Calculated properties

Calculations on Nb2GaB (space group P63/mmc) with optB88-vdW yield a DOS near E_F (about ±0.4 eV) of 0.320 states/eV per atom.
With r2SCAN, we obtain for the point defect v_{Bi}^{0} (site 3 of 3) in Sc3Bi2Se (scandium bismuth selenide) (space group C2/m, monoclinic) (36-site supercell) a DOS near E_F (about ±0.4 eV) of 0.494 states/eV per atom.
Calculations on Ni7RhAl8 (space group Fd-3m) (far pair) with r2SCAN-L yield a DOS near E_F (about ±0.4 eV) of 0.450 states/eV per atom.
With r2SCAN+SOC, we obtain for Pa3P4 (protactinium phosphide) (space group I-43d, cubic) a DOS near E_F (about ±0.4 eV) of 1.441 states/eV per atom.
Calculations on the point defect C_{B} in Co21Ga2B6 (cobalt gallium boride) (space group Fm-3m, cubic) (1 in every 6 substituted) with HISS (remark: doubtful: the cells may be in different spin or electronic states, so their differences needn't come from the stated change) yield a DOS near E_F (about ±0.4 eV) of 0.158 states/eV per atom, a spin polarisation near the Fermi level of 5.88 %, a net spin magnetic moment per cell of 34.94 Bohr magnetons and a maximum local spin moment of 2.068 Bohr magnetons.
With HSE06, we obtain for the point defect Al_{As}^{0} (site 1 of 5) in Al3Ga3NAs5 (space group Pm, monoclinic) (24-site supercell) a DOS near E_F (about ±0.4 eV) of 0.142 states/eV per atom.
Calculations on Al substituting for Ge in Cu2ZnGeS2Te2 (space group Fmm2) (1 in 4) with LDA yield a DOS near E_F (about ±0.4 eV) of 0.186 states/eV per atom.
With OFR2, we obtain for Sr2NiAuN (strontium nickel gold nitride) (space group P4/mmm, tetragonal) a DOS near E_F (about ±0.4 eV) of 0.499 states/eV per atom.
Calculations on the point defect Pb_{Al} in D03-ordered triiron aluminide (doped with 25% lead) with PBEsol yield a DOS near E_F (about ±0.4 eV) of 0.927 states/eV per atom, a spin polarisation near the Fermi level of -29.79 %, a net spin magnetic moment per cell of 23.76 Bohr magnetons and a maximum local spin moment of 2.532 Bohr magnetons.
Calculations on intermetallic BaIr4In6 (space group I-42m, tetragonal) with MS-PBEl yield a DOS near E_F (about ±0.4 eV) of 0.672 states/eV per atom.
Calculations on UMoC2 (uranium molybdenum carbide) (space group Pnma, orthorhombic) with HISS yield a DOS near E_F (about ±0.4 eV) of 0.437 states/eV per atom.
Calculations on the point defect Nb_{Zr} in intermetallic YZr2Pt9 (space group P4/mmm, tetragonal) (1 in every 4 substituted) with r2SCAN+SOC yield a DOS near E_F (about ±0.4 eV) of 0.255 states/eV per atom.
Calculations on the point defect Zn_{Al} (site 3 of 3) in intermetallic Ca2Ag4Al5 (space group Fmmm, orthorhombic) (1 in every 15 substituted) with PBEsol yield a DOS near E_F (about ±0.4 eV) of 0.316 states/eV per atom.
Calculations on the point defect Se_{i}^{0} in In3Se2 (indium selenide) (space group Fdd2, orthorhombic) (30-site supercell) with rev-vdW-DF2 yield a DOS near E_F (about ±0.4 eV) of 0.269 states/eV per atom.
With mBEEF, we obtain for TaNb2W4Mo (space group Pmmm) a DOS near E_F (about ±0.4 eV) of 0.515 states/eV per atom.
With rev-vdW-DF2, we obtain for the point defect C_{i}^{0} in SrMoNiP2 (strontium molybdenum nickel phosphide) (space group I-4m2, tetragonal) (25-site supercell) a DOS near E_F (about ±0.4 eV) of 0.478 states/eV per atom.
With PBEsol, we obtain for the point defect P_{S} in Ti2N2S (space group P63/mmc, hexagonal) (1 in every 6 substituted) a DOS near E_F (about ±0.4 eV) of 0.159 states/eV per atom.
Calculations on ordered Hf0.2Zr0.7Ti0.1Zn (space group I4mm, tetragonal) with r2SCAN yield a DOS near E_F (about ±0.4 eV) of 0.463 states/eV per atom and a formation energy referenced to the P4/mmm phases of HfZr4Zn5 and HfTi4Zn5 of 5.185 meV/atom.
With BLYP, we obtain for the point defect v_{Ir}^{0} in intermetallic Ru2IrNiAl4 (space group R-3m, rhombohedral) (32-site supercell) a DOS near E_F (about ±0.4 eV) of 0.239 states/eV per atom.
With MS-B86bl, we obtain for a neutral Ga-on-P antisite (next to 3 B) in GaB3N2P2 (space group Cm) (32-atom cell) a DOS near E_F (about ±0.4 eV) of 0.057 states/eV per atom.
With LAK, we obtain for RuGa (space group P4/mmm) (under -1.5% of biaxial strain in the (001) plane) a DOS near E_F (about ±0.4 eV) of 0.748 states/eV per atom.
Calculations on gupeiite (triiron silicide) with MGGAC yield a DOS near E_F (about ±0.4 eV) of 0.709 states/eV per atom, a spin polarisation near the Fermi level of -43.35 % and a maximum local spin moment of 2.602 Bohr magnetons. When it is measured, the ordered moment is 2.4 μB (for Fe).
Calculations on monostrontium ruthenate (space group P63/mmc, hexagonal) with rMS-RPBEl yield a DOS near E_F (about ±0.4 eV) of 0.365 states/eV per atom, a spin polarisation near the Fermi level of -20.16 % and a maximum local spin moment of 0.695 Bohr magnetons. When SrRuO3 (perovskite, Pnma) is measured, the ordered moment is 1.4 μB (for Ru, neutron diffraction).
With PBEsol, we obtain for Mn substituting for Cr in Cr2B (space group I4/mcm) (1 in 16) a DOS near E_F (about ±0.4 eV) of 0.829 states/eV per atom.